DFT results

Compound & Space group & Method & Remark & Result & experimental value \\
\hline
Li$_2$Co$_3$NbO$_8$ & P6$_3$mc, #186 & r²SCAN+U & - & incompressibility 184 GPa & - \\
Rb$_4$P$_2$Se$_9$ & C2/c, #15 & r²SCAN+rVV10 & - & formation enthalpy -0.80 eV atom⁻¹ & - \\
Ga$_2$Te$_5$ & C2/m, #12 & HSE06+D3 & - & calculated minimum direct band gap 1.05 eV; calculated band-gap energy (incl. SOC) 0.83 eV; crystal density 6.24 g/cm3; decomposition energy ΔE$_d$ (compound minus competing phases) 13 meV per atom & Ga2Te5 (I4/m): smallest direct gap = 1.36 eV (film, optical absorption corrected for scattering); Ga2Te5 (tetragonal, I4/m): density = 5.85 g/cm³ \\
In2Se3 & P-3m1 & an independent-particle absorption spectrum (r²SCAN, shifted to r²SCAN+rVV10's gap) & - & calculated offset of the absorption edge above E$_g$ 0.57 eV & - \\
L10 NiPt & P4/mmm, #123 & r²SCAN, with independent particles & - & 365 nm k value of the film 3.08; real part of the film's complex refractive index at 365 nm 1.62 & - \\
ScTe$_4$ & P4/mcc, #124 & the Boltzmann equation for a metal (r²SCAN, scaled by Ziman's formula, with PBEsol's spin-orbit correction) & - & phonon-limited resistivity at 77 K from the Ziman formula (r2SCAN, including any spin-orbit correction) 19.07 uOhm cm & - \\
Ta$_2$Cr$_2$C$_3$ & C2/m, #12 & r²SCAN & - & intermediate-to-maximum principal plasma frequency ratio 0.92; planar-surface α$_s$ 45 %; T$_{vis}$ (daylight, 10 nm thick film) 23 %; −Re(ε)/Im(ε) at a wavelength of 633 nm 0.00; spectral reflectance at 633 nm 55 %; 633 nm reflectivity contrast between light polarizations 6 points & - \\
Pd$_2$Bi & I4/mmm, #139 & r²SCAN & - & formation enthalpy -0.23 eV atom⁻¹ & - \\
Y$_5$Mg$_4$Ru$_4$ & I4/mmm, #139 & r²SCAN & - & shear modulus 35 GPa; Young's modulus E 90 GPa & - \\
(201)-oriented SrMg$_6$MnO$_8$ surface & P4/mmm, #123 & r²SCAN+U & may be polar & surface energy σ 0.67 J/m² & - \\
(116)-oriented Ca$_2$ScPt$_7$As$_3$ surface & I$\bar{4}$m2, #119 & r²SCAN & - & surface energy σ 1.14 J/m² & - \\
BaLaCuTe$_3$ & Pnma, #62 & Meep, on r²SCAN with the gap of HSE06 & - & metalens zone efficiency at 532 nm 35.4 % & - \\